ClCsO3 (R3m), on the lattice of RbO3Cl
functional: r²SCAN
bulk modulus K: 36 GPa

C3Ge3PbSi5 (Pm)
functional: PET-OMat-S (machine-learned potential)
bulk modulus K: 72 GPa

CuRu (P4/mmm)
functional: PBEsol
bulk modulus K: 239 GPa

beta1-Ni3Si
functional: PBEsol
bulk modulus K: 239 GPa

NbP2Ta (Pmma)
functional: SevenNet-l3i5 (machine-learned potential)
bulk modulus K: 160 GPa

Al5CoNi (R3m)
functional: PET-OMat-S (machine-learned potential)
bulk modulus K: 107 GPa

Al3AsPSb (P3m1), on the lattice of Ga3PAsSb
functional: MACE-MPA-0 (machine-learned potential)
bulk modulus K: 65 GPa

L10 AuCu (P4/mmm)
functional: MACE-MPA-0 (machine-learned potential)
bulk modulus K: 132 GPa
measured: AuCu (alloy, Fm-3m): bulk modulus 163 GPa ((C11+2C12)/3 from measured elastic constants)